First-principles data

With SCAN+rVV10, we obtain for La2TiN2Se2 in I4/mmm a theoretical band gap of 0.55 eV.
Calculations on Sc₄As₃N in Pm3̄m with HSE06 yield a theoretical band gap of 0.00 eV.
Calculations on 4H-SnS₂ (+1% [112̄0] uniaxial strain) with PBEsol+D3 yield a theoretical band gap of 1.18 eV. Experimentally, unstrained SnS2 (4-layer polytype, P63mc) has a band gap of 2.22 eV (optical absorption).
With HSE06, we obtain for ZrTeF₂ in Pmmn a theoretical band gap of 0.98 eV.
Calculations on RhRuAl in Fmmm with r2SCAN yield a theoretical band gap of 0.00 eV.
Calculations on IrSnTe4 in C2/m (P2/m order with 0% unlike pairs) with HSE06 yield a theoretical band gap of 0.00 eV.
Calculations on V₃CrC₂N₂ in P6̄m2 with rMGGAC yield a theoretical band gap of 0.00 eV.
With HSE06, we obtain for Sn₂LiCl₅ in P1 (+3% (001) biaxial strain) a theoretical band gap of 3.17 eV.
With evGW@r2SCAN, we obtain for TlI-type SnS (+1% (010) biaxial strain) a theoretical band gap of 1.04 eV. In the lab, unstrained SnS (orthorhombic, Pnma) shows a band gap of 1.09 eV (300 K).
With rVV10, we obtain for C6BrCl2N3O6 in C2 (at 1.5 GPa) a theoretical band gap of 2.12 eV.
With PBEsol+DMFT, we obtain for TiMn2Te6 in C2/m (+1.5% shear strain between [010] and [001]) a theoretical band gap of 0.00 eV.
With B3LYP, we obtain for AgBaPO₄ in P4̄2₁m a theoretical band gap of 3.93 eV.
Calculations on GaInAl₄P₄As₂ in Cm with HSE06 yield a theoretical band gap of 2.15 eV.
Calculations on MgIn3 in Pm-3m with GW (G₀W₀@PBE) yield a theoretical band gap of 0.00 eV.
Calculations on La₂MgN in P6₃/mmc with AM05 yield a theoretical band gap of 0.00 eV.
Calculations on FeTeMoO₆ in P2₁2₁2 with GW (G₀W₀@r2SCAN) (remark: not the ground state) yield a theoretical band gap of 1.29 eV.
With HSE06, we obtain for CrAlZr₆O₂ in Amm2 (at p = 8 GPa) a theoretical band gap of 0.00 eV.
With DD-r2SCANH, we obtain for ordered Ba₀.₇₅Sr₀.₂₅O in Amm2 a theoretical band gap of 4.14 eV.
Calculations on C in R3̄m (uniaxial [0001] strain of +1%, laterally clamped) with vdW-DF3-opt1 yield a theoretical band gap of 0.00 eV. Experimentally, unstrained C (diamond, Fd-3m) has a band gap of 5.5 eV.
Calculations on NbHfSrKO₆ in F4̄3m with B1WC yield a theoretical band gap of 3.85 eV.
Calculations on ordered MoS₀.₂₅Se₀.₇₅Te in Cm (shear strain of +1.2% between the [010] and [100] directions) with HSE06@PBE yield a theoretical band gap of 1.00 eV.
With rev-vdW-DF2, we obtain for CrAsSe₄ in C2/m (FM configuration) a theoretical band gap of 0.00 eV.
Calculations on C₄H₂N₄S₄ in C2/c (at p = 4.5 GPa) with DD-RSH-CAM yield a theoretical band gap of 5.23 eV.
With r2SCAN+rVV10, we obtain for NO₂ in P2₁/c a theoretical band gap of 2.82 eV.